First-principles data

| Compound | Space group | Case | measured | Functional | Remark | Result |
|---|---|---|---|---|---|---|
| CaBF5 | Pmn21 | - | - | HSE06 | - | calculated min. direct gap 10.12 eV; median optical transition energy 19.63 eV |
| NbSn₃S₂Se₆ | No. 10 | - | - | r2SCAN+rVV10 | - | minimum first-shell coordination distance d_min of S 2.574 Å; distance from S to its farthest first-shell neighbor 2.618 Å |
| Ru₃PtPdNi₇ | No. 47 | on the lattice of Fe3PtPdNi7 | - | PBEsol+SOC | - | average DOS within approximately ±0.4 eV of the Fermi level 1.662 states/eV per atom |
| B2 RhIn | - | +1% uniaxial strain along [111] | - | r2SCAN+rVV10 | - | calculated VBM–CBM gap 0.00 eV |
| CaLa₂SiO₆ | No. 148 | - | - | N12 | - | direction-averaged hole mass mh (harmonic mean) 1.526 m₀ |
| EuIn₂ | No. 74 | - | - | MACE-MPA-0 (machine-learned potential) | - | formation energy -0.48 eV/atom |
| C₆H₁₈N₈O₆S₂ | No. 2 | -3.6% biaxial strain in the (001) plane | unstrained C6H18N8O6S2 (P-1): volume 9.19 Å³/atom (100 K, diffraction) | rVV10 | - | atomic volume 8.7 A^3/atom |
| ordered Cd₀.₇₅Hg₀.₂₅S₀.₅Se₀.₅ | No. 160 | - | - | Stillinger-Weber (force field) | - | single-crystal elastic constant C44 29.07 GPa; Voigt-Reuss-Hill Poisson ratio ν_VRH 0.271; polycrystalline P-wave velocity 4.106 km s⁻¹; shear sound speed (polycrystalline) 2.301 km s⁻¹; Debye temperature from elastic constants 256.4 K |
| CaC₂ | No. 139 | +4.5% biaxial strain in the (001) plane | - | B3LYP | - | calculated VBM–CBM gap 3.51 eV |
| Ti₂NbCo₈Al | No. 69 | - | - | PBEsol | - | calculated VBM–CBM gap 0.00 eV |
| HfTi₂PdNi₃P₄ | No. 6 | at 4 GPa | - | r²SCAN | - | distance from Ni to its farthest first-shell neighbor 2.866 Å; volume strain εV -2.228 % |
| CsCrTe₂ | No. 160 | -0.5% biaxial strain in the (0001) plane | - | PBEsol | - | ε⊥ (normal to the (0001) plane) 0.318 % |
| TiRu6Si5 | Cmmm | +1% uniaxial strain along [010], other dimensions held | - | r²SCAN | - | mean nearest-neighbour (NN) spacing 2.526 Å; minimum first-shell coordination distance d_min of Ru 2.511 Å; distance from Ru to its farthest first-shell neighbor 3.032 Å |
| FeIrPt₆ | No. 139 | - | - | rMS-RPBEl | - | magnetic moment per atom 0.58 μB/atom |
| V3Co7 | C2/m | -0.5% biaxial strain in the (100) plane | - | r²SCAN | - | distance from V to its farthest first-shell neighbor 2.711 Å; ε⊥ (normal to the (100) plane) 0.388 % |
| WReSeS₃ | - | 2D form | - | r2SCAN+rVV10 | - | average DOS within approximately ±0.2 eV of the Fermi level 0.467 states/eV per atom |
| CoFeAs | No. 216 | - | - | r²SCAN | doubtful | atomic volume 13.5 A^3/atom |
| Nb5Pt | C2/m | - | - | OFR2 | - | atomic volume 17.2 A^3/atom |
| Fe2BC3 | Fmm2 | - | - | PBEsol | - | D_calc 5.841 g/cm³; mean nearest-neighbour (NN) spacing 1.693 Å; length of lattice vector a 5.254 Å; length of lattice vector b 8.835 Å; lattice constant c 7.767 Å; ⟨d⟩ from the Fe site to its 4 NNs 2.100 Å |
| In₃Ga₄P₄As₃ | No. 160 | -3% biaxial strain in the (0001) plane | - | HSE06 | doubtful: the cell may not be fully relaxed | calculated min. direct gap 0.982 eV |
| ScAu4Sn | F-43m | on the lattice of ScCu4Sn | - | r²SCAN | - | average DOS within approximately ±0.2 eV of the Fermi level 0.603 states/eV per atom |
| ordered ZnAl₁.₅Ga₀.₅Te₄ | No. 5 | - | - | PBEsol0 | - | calculated VBM–CBM gap 2.80 eV |
| W2S3Te | - | sheet | - | PBEsol | doubtful | ionization energy 5.82 eV |
| LiCa4TaNb2O12 | I4/mmm | - | - | MN15 | - | calculated VBM–CBM gap 5.90 eV |
| RhCo3Ni2 | Amm2 | - | - | LDA | - | magnetic moment per atom 1.15 μB/atom |
| CsKMg₂BiSb | No. 39 | - | - | PET-MAD-S 1.6 (machine-learned potential) | without LO-TO splitting | highest optical phonon frequency at Γ 277 1/cm |
| MnFe₆Pt | No. 25 | - | - | PET-OMat-S (machine-learned potential) | - | VRH shear modulus G 70.37 GPa; E_VRH 174.3 GPa; Voigt-Reuss-Hill Poisson ratio ν_VRH 0.239; polycrystalline P-wave velocity 4.544 km s⁻¹; shear sound speed (polycrystalline) 2.663 km s⁻¹; Debye temperature from elastic constants 381.4 K |
| Ba₃FeTa₂O₉ | No. 164 | - | - | PBEsol | - | shear sound speed (polycrystalline) 3.129 km s⁻¹; Debye temperature from elastic constants 437.0 K |
| H₃PS₄ | No. 8 | - | - | GLLB-SC | doubtful | direction-averaged hole mass mh (harmonic mean) 1.679 m₀ |
| Hf₂WAl₂Ga | No. 12 | - | - | r²SCAN | - | atomic volume 17.2 A^3/atom |
| ordered CdS₀.₂₅Se₀.₅Te₀.₂₅ | No. 160 | - | - | LDA | - | average DOS within approximately ±0.2 eV of the Fermi level 0.208 states/eV per atom |
| alpha-cristobalite-like CO2 | P41212 | - | - | HSE06 | - | calculated min. direct gap 9.001 eV |